Simulation summary

Ta3InB2 in P6_3/mmc, V(Ta)⁰ defect (6-fold site), 36-atom supercell, referenced to the pure elements
functional: r²SCAN+rVV10
remark: doubtful: it includes the strain energy of another functional's geometry
defect formation energy: 7.93 eV

beta-Ti3Au in Pm-3n, Li substituting for Ti, 1 in 24
functional: GGA-PBEsol
substitutional energy: 1.44 eV

Mg8PdAu2 in Immm
functional: SOGGA
mean density of states in a window of roughly ±0.4 eV centred on EF: 0.338 states/eV per atom

triplatinum tetroxide in Pm-3n, (111) surface plane, 4.8 Å thick film
functional: r2SCAN meta-GGA
E_vac − EF: 5.50 eV

Cu2RuPtZn in C2
functional: GGA-PBEsol
cell volume per atom: 13.0 Å3/atom

Ba2Se3 in Cmc2_1, (010) surface plane, 13.2 Å thick film
functional: MACE-MPA-0 (machine-learned potential)
surface formation energy: 0.35 J/m²

SrLaCu2As2 in P-3m1, (11-20) surface, 6.2 Å film
functional: GGA-PBEsol
E_vac − EF: 3.23 eV

TaW3S5Se3 in Pm
functional: rVV10
mean density of states in a window of roughly ±0.4 eV centred on EF: 0.251 states/eV per atom

Mn2Cl2BrI in Cm
functional: rVV10
theoretical maximum bandgap in the neighbourhood of the Fermi energy: 1.016 eV
theoretical gap between the highest occupied and lowest unoccupied levels: 1.016 eV

ErTlSe2 in R-3m, (11-20) surface plane, 4.1 Å thick film
functional: HSE06 hybrid DFT
EA: 2.93 eV

SnGe9 in Cm
functional: GGA-PBEsol
cell parameter a: 7.054 angstrom
unit-cell parameter b: 20.40 angstrom
c lattice constant: 4.065 angstrom

ScBiSe3 in R3m
functional: DFT-LDA
remark: doubtful: it includes the strain energy of another functional's geometry
E_form: -1.00 eV/atom

Ga5AlN3As3 in P31m, (10-10) surface plane, 16.0 Å thick film
functional: GAM
remark: doubtful: it includes the strain energy of another functional's geometry
surface formation energy: -0.49 J/m²

SrCa2Au3 in P4/mmm, (110) surface, 7.7 Å film
functional: HSE06 hybrid DFT
remark: doubtful
mean density of states in a window of roughly ±0.2 eV centred on EF: 0.615 states/eV per atom

Au5Ag4In2 in Pbam, (100) surface plane, 10.5 Å thick film
functional: TASK
E_vac − EF: 4.24 eV

La2Pt4AlSi3 in C222
functional: HSEsol
mean density of states in a window of roughly ±0.4 eV centred on EF: 0.429 states/eV per atom

Pb4Sn3S7 in R3m
functional: HSE06 hybrid DFT
E_form: -0.47 eV/atom

Zn2Ge2P3As in C2
functional: GGA-PBEsol
cell volume per atom: 20.4 Å3/atom

Ca2BN2F in Pnma, (001) surface plane, 5.0 Å thick film
functional: r2SCAN meta-GGA
EA: 2.20 eV

Nb5Ga2Sb in I4/mcm, neutral C interstitial, 32-atom cell
functional: MS0
mean density of states in a window of roughly ±0.4 eV centred on EF: 0.369 states/eV per atom

Nb5Co5RuPt in Imm2
functional: HISS
remark: doubtful: it includes the strain energy of another functional's geometry
ΔH_mix relative to Nb5Ru6Pt (Immm) and Nb5Co6Pt (Immm): -564.2 meV per atom

Hf4FeIr3 in I4/mmm, Ir(Hf)⁰ defect, 32-atom supercell, referenced to the pure elements
functional: PET-OMat-S (machine-learned potential)
defect formation energy: 1.52 eV

Ga6PAs2Sb3 in P1, Si(Sb) defect (site 3 of 3), 1-in-6 replacement
functional: TPSS
theoretical gap between the highest occupied and lowest unoccupied levels: 0.000 eV

Ga2Al3AsSb4 in Cm
functional: GGA-PBEsol
theoretical E_gap: 0.41 eV

PbSeO4 in P21/c, (001) surface, 3.5 Å film
functional: HSE06 hybrid DFT
theoretical direct gap Eg,dir: 5.566 eV
observed: bulk PbSeO4 (P21/c): band gap 4.3 eV (powder, diffuse reflectance)

MoSi2O6 in C2/c, Cu(i)⁰ defect, calculated in a cell of 36 atoms
functional: GGA-PBEsol
largest displacement of a host atom: 0.149 angstrom

SrCaRuH6 in F-43m
functional: WC
remark: doubtful
harmonic mean of the directional hole effective masses: 9.107 mₑ

YPt2Si in Pnma, (100) surface plane, 3.6 Å thick film
functional: GGA-PBEsol
surface formation energy: 1.83 J/m²

HfVAu4 in P4/mmm, (110) surface plane, 4.9 Å thick film
functional: GGA-PBEsol
E_vac − EF: 4.65 eV

Sc4BBi2 in I4/mmm, (001) surface plane, 7.5 Å thick film
functional: GGA-PBEsol
mean density of states in a window of roughly ±0.2 eV centred on EF: 0.780 states/eV per atom

Y2C3N6 in C2/m, Mn substituting for Y, 25% Mn
functional: r2SCAN meta-GGA
total magnetization of the cell: 4 μB
highest spin magnetic moment among all atomic sites: 3.737 μB

In2F3 in C2/m, (010) surface plane, 8.6 Å thick film
functional: PET-MAD-S 1.6 (machine-learned potential)
surface formation energy: 0.32 J/m²